First-principles data

Within DD-r2SCANH with spin-orbit coupling, BaIn2Te4 (Cccm) is found to have an excess of the least direct gap over the band gap by DD-r2SCANH of 0.31 eV.
As measured, CSi (P63mc) has a thermal conductivity of 4.9 W/(cm K) (6H, single crystal, in the basal plane, 300 K, n-type, N impurity 1e17 per cm3, longitudinal heat flow). moissanite-6H (CSi) (temperature: 300, grain: 1) was studied in DFT (r2SCAN), where its lattice thermal conductivity in its best direction at 300 K by the Boltzmann equation in r2SCAN equals 420.68 W/(m K), its mean lattice thermal conductivity with one isotope of each element at 300 K by the Boltzmann equation in r2SCAN equals 416.98 W/(m K), its share of the heat-carrying phonons' scattering that is by four-phonon collisions at 300 K by the Boltzmann equation in r2SCAN equals 1.1 %, its free path beyond which half of the heat is carried at 300 K by the Boltzmann equation in r2SCAN equals 641.9 nm, its lattice thermal conductivity along a at 300 K by the Boltzmann equation in r2SCAN equals 420.68 W/(m K) and its lattice thermal conductivity along b at 300 K by the Boltzmann equation in r2SCAN equals 420.68 W/(m K).
Within DFT (r2SCAN), InNY3 (Pm-3m) is found to have a width of the clear window above the lowest plasmon of 0.36 eV, a width of the hyperbolic range of photon energy of 0.00 eV, a chroma C* of 4, a lightness L* of 77, a redness a* of 4 and a yellowness b* of 0.0.
Experimentally, B2MnW2 (P4/mbm) has a volume of 10.58 Å³/atom (diffraction). B2MnW2 (P4/mbm) was studied in DFT (r2SCAN), where its volume equals 10.6 Å³ per atom.
Within DFT (r2SCAN), Al8Fe4Zr (I4/mmm) is found to have a bulk modulus of 129 GPa.
InAsS (P21/m) was studied in HSEsol, where its formation energy equals -0.40 eV per atom.
Mg2N3V (Cmc2_1) was studied in Boltzmann equation in the hybrid HSE06, where its share of the lattice thermal conductivity that is tunnelling between modes at 300 K by the Boltzmann equation in HSE06 equals 1.03 %, its ratio of the best direction's lattice thermal conductivity to the worst's at 300 K by the Boltzmann equation in HSE06 equals 1.23, its lattice thermal conductivity in its worst direction at 300 K by the Boltzmann equation in HSE06 equals 29.67 W/(m K), its mean width of the phonons, as a share of their frequency, at 300 K by the Boltzmann equation in HSE06 equals 0.78 % and its mean lattice thermal conductivity in HSE06 at 300 K equals 33.9 W/(m K).
NiPb3Sc5 (P6_3/mcm) was studied in DFT (r2SCAN), where its volume equals 22.4 Å³ per atom.
AlO6SbSr2 (110) (Fm-3m) was studied in r2SCAN+rVV10, where its surface energy equals 1.84 J/m².
Within DFT (r2SCAN), Ca2F2O2 (C2/m) is found to have a formation energy of -3.20 eV per atom.
Ni5SbTe2 (I4/mmm) was studied in r2SCAN+rVV10, where its density equals 8.24 g/cm³, its energy above competing phases equals -14 meV/atom, its cohesive energy equals 4.24 eV/atom and its states at Fermi level equals 0.63 per eV per atom.
Within Boltzmann equation in r2SCAN+U, Fe5O16P4 (P-1) (temperature: 300) is found to have a mean width of the phonons, as a share of their frequency, at 300 K by the Boltzmann equation in r2SCAN+U of 2.34 % and a share of the lattice thermal conductivity that is tunnelling between modes at 300 K by the Boltzmann equation in r2SCAN+U of 10.23 %.
Within AMSET without the carriers' screening of phonons (r2SCAN's bands fitted to HSE06's, with spin-orbit coupling), BiGeTe3 (P-31m) is found to have a mobility of electrons at 600 K by AMSET of 248 cm²/(V s), a peak power factor with electrons at 600 K by AMSET of 4.7 μW/(cm K²), a Seebeck coefficient with 10¹⁹ electrons per cm³ at 600 K by AMSET of -132 μV/K, a peak figure of merit with electrons at 600 K for an assumed lattice of 0.20, a mobility of electrons at 600 K by AMSET along the second-best axis of 336 cm²/(V s) and a rate at which polar phonons scatter electrons in the pure crystal at 600 K of 56.8 per ps.
Experiment gives InS (Pnnm) a band gap of 2.11 eV (orthorhombic, single crystal, 10 K, optical absorption). orthorhombic InS was studied in evGW0, where its calculated band gap equals 2.03 eV.
CaO2 (I4/mmm) was studied in DD-RSH-CAM, where its calculated band gap equals 7.20 eV.
CCrV (P2_12_12) was studied in DFT (r2SCAN), where its volume equals 10.2 Å³ per atom.